ordered Ge0.125Sn0.875 in P-43m, -0.8% [110] uniaxial strain
functional: SCAN
mean atomic volume: 33.5 Å3/atom

SrPbNb2O6 in P4/mmm, +1% uniaxial strain along [001]
functional: PET-MAD-S 1.6 (machine-learned potential)
energy relative to the unstrained structure: 1.233 meV atom⁻¹
uniaxial stress (tension positive): 2.893 GPa

FeNiO2 in C2/m
functional: GGA-PBEsol
remark: doubtful
average DOS within approximately ±0.4 eV of the Fermi level: 0.736 states/eV per atom

hexagonal CsMgCl3
functional: HSE06@PBE
theoretical bandgap: 6.45 eV
experiment: band gap 8.5 eV

MnCoGe in P6_3/mmc, (0001) plane strained biaxially by +2%
functional: r²SCAN
remark: doubtful
mean atomic volume: 13.1 Å3/atom

RbCoF3 in Pm-3m
functional: RPBE
remark: doubtful: it includes the strain energy of another functional's geometry
heat of formation: -2.02 eV atom⁻¹

Rh in Fm-3m
functional: GFN1-xTB (tight binding)
vL (polycrystal): 5.034 km/s
transverse sound velocity vt of the polycrystalline aggregate: 2.639 km/s
θD from elastic constants: 362.4 K
experiment: longitudinal speed of sound 6190 m/s, transverse speed of sound 3470 m/s, Debye temperature 528.6 K (polycrystal, calorimetric, adiabatic calorimetry at 1.4-4.2 K)

ordered PtNiGa1.5Al1.5 in Pm
functional: SevenNet-l3i5 (machine-learned potential)
lowest optical phonon frequency at Γ (imaginary shown as negative): 63.67 1/cm

2H-WTe2, +0.75% [1-100] uniaxial strain
functional: rVV10
strain averaged over the two transverse directions: -0.155 %

half-Heusler ScNiBi in F-43m, (001) plane strained biaxially by -0.8%
functional: GGA-PBE
energy relative to the unstrained structure: 1.691 meV atom⁻¹
mean in-plane normal stress in the tension-positive convention: -1.572 GPa

α-quartz GeO2 in P3121
functional: r²SCAN
E − E(P3221): 0.00 meV atom⁻¹

In3GaTe2S2 in P3m1
functional: r2SCAN+D3(BJ)
direction-averaged hole mass mh (harmonic mean): 0.342 m₀

Pb3C2Ge in I-4m2
functional: PET-MAD-S 1.6 (machine-learned potential)
elastic stiffness coefficient c44: 35.23 GPa

MgHgZnTe3 in P3m1
functional: PBE+D3
mean atomic volume: 32.8 Å3/atom

YSi2NbO8 in I-4m2
functional: GGA-PBE
θD from elastic constants: 663.3 K

Y4N3F3 in C2
functional: PET-MAD-S 1.6 (machine-learned potential)
lowest optical phonon frequency at Γ (imaginary shown as negative): 83.24 1/cm

HgInGaTe4 in I-4
functional: r²SCAN
heat of formation: -0.39 eV atom⁻¹

SnO, 2D form, uniaxial ε = -1% along the shortest lattice translation
functional: r²SCAN
energy relative to the unstrained structure: -0.028 meV atom⁻¹
uniaxial stress as force per unit width (positive for tension): -0.011 N/m

Ti4MoCN4 in Imm2
functional: SevenNet-0 (machine-learned potential)
G_Hill: 119.3 GPa
aggregate Young's modulus Y (VRH): 313.3 GPa

ZrPtS4 in P-3m1
functional: MACE-MPA-0+D3(BJ) (machine-learned potential)
G_Hill: 24.90 GPa
aggregate Young's modulus Y (VRH): 62.73 GPa
elastic stiffness coefficient c11: 156.9 GPa
elastic stiffness coefficient c12: 46.07 GPa
elastic stiffness coefficient c13: 14.06 GPa
elastic stiffness coefficient c33: 35.95 GPa

CdMgSTe in R3m, +3% biaxial strain in the (10-10) plane
functional: HSE06@PBE
theoretical min. direct gap: 1.106 eV

Bi5SbTe6 in P3m1, +1.5% biaxial strain in the (0001) plane
functional: PET-MAD-S 1.6+D3(BJ) (machine-learned potential)
energy relative to the unstrained structure: 2.273 meV atom⁻¹
mean in-plane normal stress in the tension-positive convention: 0.683 GPa

wurtzite MgTe, +3% biaxial strain in (10-10), no Poisson relaxation
functional: GGA-PBE
lowest optical phonon frequency at Γ (imaginary shown as negative): 43.22 1/cm
orientationally averaged electronic relative permittivity εr,∞: 5.498
mean long-wavelength refractive index: 2.345

LiLaV2O7 in I-4m2, +1% [110] uniaxial strain
functional: GGA-PBEsol
remark: doubtful: the gap is so narrow that the bands may be inverted
direction-averaged hole mass mh (harmonic mean): 1.377 m₀

PbSnS2 in Imma
functional: r2SCAN+SOC
remark: doubtful: it includes the strain energy of another functional's geometry
total-energy difference E − E(ordered R-3m): 2.574 meV atom⁻¹

NaFeN in P63mc, +0.5% biaxial strain in the (10-10) plane
functional: PET-OMat-S+D3(BJ) (machine-learned potential)
mean atomic volume: 12.6 Å3/atom

ordered NaCl0.8Br0.2 in R-3m
functional: GGA-PBEsol
lowest optical phonon frequency at Γ (imaginary shown as negative): 46.93 1/cm
orientationally averaged electronic relative permittivity εr,∞: 2.651
mean long-wavelength refractive index: 1.628
ne − no: -0.004

ZrSnHf2Si4O16 in Immm, -3.6% biaxial strain in the (001) plane, other dimensions held
functional: GGA-PBE
average distance from each atom to its closest neighbor: 1.813 Å
distance from hafnium to the closest atom in its first coordination shell: 2.016 Å
largest Hf–ligand distance in the first coordination shell: 2.035 Å

ZrSSe in P3m1
functional: LDA (VWN)
electron band mass: 0.49 m₀

beta-FeB in Pnma, (001) plane strained biaxially by +0.8%
functional: GGA-PBEsol
average DOS within approximately ±0.2 eV of the Fermi level: 0.796 states/eV per atom
spin polarization near EF: -74.75 %
highest spin moment of any atom: 1.198 μB
energy relative to the unstrained structure: 1.481 meV atom⁻¹
mean in-plane normal stress in the tension-positive convention: 4.226 GPa
experiment: unstrained FeB (Pnma): ordered moment 1.1 μB (for Fe, 4 K, magnetisation)

CrCdSTe in P3m1, +1% uniaxial strain along [1-100], other dimensions held
functional: GGA-PBE
average DOS within approximately ±0.2 eV of the Fermi level: 0.485 states/eV per atom
Fermi velocity averaged over the Fermi surface: 3.644 10⁵ m/s
spin polarization near EF: 12.57 %
highest spin moment of any atom: 3.804 μB

ordered Hf0.5Zr0.5Se2 in C2/m, applied [010]–[001] shear of +4.5%
functional: PBE+D3(BJ)
lowest optical phonon frequency at Γ (imaginary shown as negative): 40.00 1/cm